DFT results

Formula & Symmetry & System & Functional & Remark & Result & experiment \\
\hline
La2Au3Al4Ge & P-4m2 & neutral Al vacancy (site 2 of 3), 30-atom cell & r²SCAN & - & N(E) within ~0.4 eV of E$_F$ 0.440 states/eV per atom & - \\
Bi$_2$Si$_3$O$_9$ & P6$_3$/m, hexagonal & Bi-site vanadium, 1/4 substitution & HSE & doubtful & computed width of the largest electronic gap close to E$_F$ 3.183 eV & - \\
Ga$_4$CuNi & Fmmm, orthorhombic & Ni-site Au, 1/4 substitution & GGA-PBEsol & - & N(E) within ~0.4 eV of E$_F$ 0.403 states/eV per atom & - \\
CuPtTe$_4$ & P2/m, monoclinic & Cu-site Ag, 1/8 substitution & r²SCAN & - & substitution energy 0.1 eV & - \\
Zn$_3$Cu$_2$PdScHf$_2$ & Amm2, orthorhombic & - & SevenNet-0 (machine-learned potential) & - & transverse wave speed c$_T$ in a polycrystalline solid 1.557 km s⁻¹; θ$_D$ from the mean sound velocity 206.2 K & - \\
V$_2$TaGe$_6$ & C222, orthorhombic & - & r²SCAN & - & atomic volume 15 Å3/atom & - \\
W2RuNi & I4/mmm & (100) surface, 7.6 Å film & HSE & - & electron work function 4.6 eV & - \\
NiCoFe$_2$ & P$\bar{6}$m2, hexagonal & - & BEEF-vdW & - & N(E) within ~0.4 eV of E$_F$ 1.355 states/eV per atom; spin polarization P close to the Fermi level -25.47 %; maximum atom-resolved spin moment 2.276 μB & - \\
CuSiO3 & Pmma & - & HSE & not the ground state; doubtful & computed width of the largest electronic gap close to E$_F$ 3.801 eV & CuSiO3 (dehydrated dioptase, R-3): band gap 3.52 eV (powder, 300 K, UV-VIS reflectance) \\
ordered Hf$_{0.8}$Ti$_{0.2}$Zn(101) surface & P4/mmm, tetragonal & 9.5-Å-thick slab & r²SCAN & - & specific surface energy 2.2 J m-2 & - \\
Cd$_4$Mg$_2$YLa & P4/mmm, tetragonal & - & GGA-PBEsol & - & N(E) within ~0.4 eV of E$_F$ 0.380 states/eV per atom; VRH shear modulus G 27.46 GPa; modulus of elasticity (Hill average) 71.11 GPa; elastic stiffness c11 103.3 GPa; elastic stiffness c12 23.63 GPa; elastic stiffness c13 46.83 GPa & - \\
Cd$_3$PbSe$_2$Te$_2$ & Cm, monoclinic & Te-site As (next to 4 Cd), 1/8 substitution & HSE & - & computed ε(lowest unoccupied) − ε(highest occupied) 0.000 eV & - \\
Rh$_4$Sc$_3$YTe$_4$ & P$\bar{4}$3m, cubic & - & mBEEF & - & computed band gap 0.6 eV & - \\
Co3Ni & R-3m & (11-20) surface, 3.7 Å film & vdW-DF-C09 & - & magnetization M 1.5 μ_B/atom & - \\
Au$_4$Ni(110) surface & I4/m, tetragonal & 4.5-Å-thick slab & r²SCAN & - & specific surface energy 1.2 J m-2 & - \\
NiFe$_3$Mn & R3m, rhombohedral & - & r²SCAN & - & magnetization M 2.3 μ_B/atom & - \\
AgAsO$_3$ & R$\bar{3}$, rhombohedral & neutral Ag on the As site, periodic cell with 30 atoms & r2SCANh & - & computed width of the largest electronic gap close to E$_F$ 1.289 eV; computed ε(lowest unoccupied) − ε(highest occupied) 1.289 eV & - \\
Zr$_4$Hf$_3$N$_7$ & R3, rhombohedral & - & r²SCAN & - & unit cell dimension a 8.530 angstrom; c lattice constant 7.910 angstrom & - \\
ordered W$_{0.0625}$Mo$_{0.9375}$ & Cmmm, orthorhombic & neutral H interstitial, periodic cell with 32 atoms & optPBE-vdW & - & N(E) within ~0.4 eV of E$_F$ 0.681 states/eV per atom & - \\
niobium trisulfide-I & - & S-site Si (site 4 of 6), 1/24 substitution & HSE & - & computed width of the largest electronic gap close to E$_F$ 0.930 eV; computed ε(lowest unoccupied) − ε(highest occupied) 0.930 eV & undoped NbS3 (P-1): band gap 1.0 eV (photoconduction edge) \\
GaAlCs$_2$C$_4$O$_{12}$ & P$\bar{1}$, triclinic & - & HSE12 & doubtful: it includes the strain energy of another functional's geometry & alloy formation enthalpy from the R$\bar{3}$ parent compounds CsAlC$_2$O$_6$ and CsGaC$_2$O$_6$ 0.846 meV atom⁻¹ & - \\
ZnPd$_2$Mg$_6$ & P$\bar{3}$m1, trigonal & Mg-site Sn (next to 3 Mg, 3 Pd and 1 Zn), 1/24 substitution & HISS & - & N(E) within ~0.4 eV of E$_F$ 0.249 states/eV per atom & - \\
In3Bi2SbS6 & Cm & - & HSE & doubtful: it includes the strain energy of another functional's geometry & alloy formation enthalpy from the R3m parent compounds InBiS$_2$ and InSbS$_2$ -14.46 meV atom⁻¹ & - \\
ordered NiSe$_{1.5}$S$_{0.5}$ & C2/m, monoclinic & - & rVV10 & - & computed band gap 0.0 eV & - \\
AgYBaTe$_3$ & Cmcm, orthorhombic & Te-site Sb (3-fold site), 1/18 substitution & PET-MAD-S 1.6 (machine-learned potential) & - & substitution energy 1.7 eV & - \\
Ta4Pt5Zn & P4/mmm & Pd substituting for Pt (site 1 of 3), 4% Pd & r²SCAN & - & unit cell dimension a 2.816 angstrom; c lattice constant 19.84 angstrom; doped-site bond distance d$_{avg}$, averaged over the 12 nearest neighbours 2.842 angstrom; change in average atomic volume -0.136 % & - \\
MnMgTeO$_6$ & P312, trigonal & neutral O-site vacancy, periodic cell with 27 atoms & EV93 & not the ground state & net magnetic moment of the simulation cell (spin only) 8.996 μB; maximum atom-resolved spin moment 2.949 μB & - \\
Y3ZnAl2 & P-3m1 & - & rSCAN & doubtful: it includes the strain energy of another functional's geometry & formation energy from the elements -0.5 eV per atom & - \\
Ag3Sn & I4/mmm & neutral Ag vacancy (site 2 of 2), 32-atom cell & r²SCAN & - & mean outward relaxation of the nearest neighbours around the defect -0.038 angstrom; largest displacement of a host atom 0.090 angstrom & - \\
Al$_{12}$W & Im$\bar{3}$, cubic & W-site Sb, 1/4 substitution & HISS & - & N(E) within ~0.4 eV of E$_F$ 0.251 states/eV per atom & - \\
AuNi$_3$O & Pm$\bar{3}$m, cubic & O-site N, 1/7 substitution & r²SCAN & - & N(E) within ~0.4 eV of E$_F$ 1.156 states/eV per atom & - \\
Ga$_4$Ir$_2$Sr$_3$ & C2/m, monoclinic & - & r²SCAN & - & bulk modulus B 53 GPa & - \\